{"compound": "trigonal Al3NP2", "space_group": "P3m1, #156", "system": "neutral P-on-Al antisite defect (site 2 of 6), 36-atom simulation cell, with respect to the elemental phases", "method": "MS0", "formation energy E_f [eV]": 2.75}
{"compound": "Sb2S2Se", "space_group": "C2/m", "system": "neutral Sb vacancy (3-fold site), 30-atom cell, from the pure elements", "method": "rVV10", "formation energy E_f [eV]": 2.47}
{"compound": "hexagonal LiO", "space_group": "P63/mmc, #194", "system": "Fe substituting for Li (site 1 of 2), sublattice concentration 1/36", "method": "B3PW91", "computed widest DOS gap near the Fermi level EF [eV]": 1.178, "computed highest occupied to lowest unoccupied eigenvalue gap [eV]": 0.954, "total spin moment per cell [μ_B]": 1, "highest spin magnetic moment among all atomic sites [μ_B]": 0.736, "observed": "undoped LiO (P63/mmc): optical gap = 3.0 eV (powder, 295 K, UV/Vis diffuse reflectance)"}
{"compound": "rhombohedral ordered Si0.5Ge0.5", "space_group": "R3m, #160", "system": "neutral Ge-on-Si antisite defect (site 5 of 8), 48 atoms per supercell", "method": "DFT-HSE06", "computed widest DOS gap near the Fermi level EF [eV]": 1.013, "computed highest occupied to lowest unoccupied eigenvalue gap [eV]": 1.013, "observed": "Si0.5Ge0.5 (alloy, amorphous): optical gap = 1.45 eV (film, hydrogenated a-Si,Ge:H, about 50 at.% Ge, glow discharge, Tauc plot)"}
{"compound": "hexagonal scandium tin bismuth nitride Sc4SnBiN2", "space_group": "P-6m2, #187", "system": "(11-20)-oriented surface, 8.3-Å-thick slab", "method": "DFT-PBEsol", "surface energy γ [J m⁻²]": 1.42}
{"compound": "orthorhombic Cu2GeSeTe2", "space_group": "Imm2, #44", "system": "(100)-oriented surface, 8.5-Å-thick slab", "method": "DFT-r2SCAN", "surface energy γ [J m⁻²]": 0.36}
{"compound": "hexagonal Au-Ag-Al compound Au3Ag3Al2", "space_group": "P-62m, #189", "method": "DFT (LDA)", "near-Fermi-level density of states (DOS, window half-width ≈ 0.2 eV) [states/eV per atom]": 0.242}
{"compound": "fluorite-type PtAl2", "space_group": "Fm-3m, #225", "system": "Ti substituting for Pt, sublattice concentration 1/8", "method": "DFT (LDA)", "near-Fermi-level density of states (DOS, window half-width ≈ 0.4 eV) [states/eV per atom]": 0.524}
{"compound": "Hf4AuGeN2", "space_group": "P-6m2", "system": "(11-20) surface, 6.4 Å film", "method": "DFT-r2SCAN", "remark": "doubtful", "near-Fermi-level density of states (DOS, window half-width ≈ 0.2 eV) [states/eV per atom]": 0.492}
{"compound": "6H-BaRuO3", "system": "Y substituting for Ba (site 1 of 2), sublattice concentration 1/6", "method": "DFT-HSE06", "remark": "doubtful", "ΔE_sub [eV]": -1.85}
{"compound": "hexagonal Zr4SiC2P", "space_group": "P-6m2, #187", "system": "(11-20)-oriented surface, 6.7-Å-thick slab", "method": "HSE12", "remark": "doubtful: it includes the strain energy of another functional's geometry", "surface energy γ [J m⁻²]": 2.12}
{"compound": "tetragonal Ba-Zn-Al compound BaZnAl3", "space_group": "I-4m2, #119", "system": "(100)-oriented surface, 6.7-Å-thick slab", "method": "DFT-HSE06", "remark": "doubtful: it includes the strain energy of another functional's geometry", "surface energy γ [J m⁻²]": 0.89}
{"compound": "Sr2MnSi2O7 melilite", "system": "neutral Sr-on-Mn antisite defect, 48 atoms per supercell", "method": "DFT-PBEsol", "total spin moment per cell [μ_B]": 15, "highest spin magnetic moment among all atomic sites [μ_B]": 4.033}
{"compound": "monoclinic Hf3ZrS4Te4", "space_group": "Pm, #6", "method": "r2SCAN+D3(BJ)", "formation enthalpy [eV atom⁻¹]": -1.43}
{"compound": "cubic Pd-Cu-Al compound PdCu2Al", "space_group": "F-43m, #216", "system": "(110)-oriented surface, 4.2-Å-thick slab", "method": "DFT-r2SCAN", "electron work function [eV]": 4.80}
{"compound": "tetragonal K2CdGeO4", "space_group": "I-4, #82", "system": "(100)-oriented surface, 11.8-Å-thick slab", "method": "DFT-r2SCAN", "ionization energy [eV]": 5.82}
{"compound": "cubic Mn-Co-Al compound Mn2CoAl", "space_group": "F-43m, #216", "system": "Hf substituting for Mn (next to 4 Co and 4 Mn), sublattice concentration 1/16", "method": "r2SCAN+rVV10", "remark": "doubtful: it includes the strain energy of another functional's geometry", "ΔE_sub [eV]": -0.31}
{"compound": "orthorhombic calcium indium chloride CaInCl3", "space_group": "Cmcm, #63", "system": "Pb substituting for In, sublattice concentration 1/6", "method": "optPBE-vdW", "total spin moment per cell [μ_B]": 1, "highest spin magnetic moment among all atomic sites [μ_B]": 0.273}
{"compound": "Cd4SSe2Te", "space_group": "R3m", "method": "revTPSS", "computed highest occupied to lowest unoccupied eigenvalue gap [eV]": 0.171}
{"compound": "tetragonal gadolinium bismuth oxide Gd2BiO2", "space_group": "I4/mmm, #139", "system": "(100)-oriented surface, 7.7-Å-thick slab", "method": "DFT-r2SCAN", "surface energy γ [J m⁻²]": 1.01}
{"compound": "rhombohedral Al4C3", "space_group": "R-3m", "system": "W substituting for Al (4-fold site), 1 in 28", "method": "r2SCAN+D3(BJ)", "total spin moment per cell [μ_B]": 1, "highest spin magnetic moment among all atomic sites [μ_B]": 0.450}
{"compound": "monoclinic Ti2TeSe6", "space_group": "C2/m, #12", "system": "two-dimensional structure, N = 3 layers", "method": "HSE12", "ionization energy [eV]": 5.68}
{"compound": "Ge5Si3C2", "space_group": "Imm2", "system": "(010) surface, 5.4 Å film", "method": "DFT-PBEsol", "electron work function [eV]": 4.55}
{"compound": "orthorhombic SrSnO3", "space_group": "Pnma, #62", "system": "Na substituting for Sr, sublattice concentration 1/8", "method": "DFT-HSE06", "computed widest DOS gap near the Fermi level EF [eV]": 3.555, "computed highest occupied to lowest unoccupied eigenvalue gap [eV]": 0.000, "observed": "undoped SrSnO3 (perovskite, Pnma): optical gap = 4.06 eV"}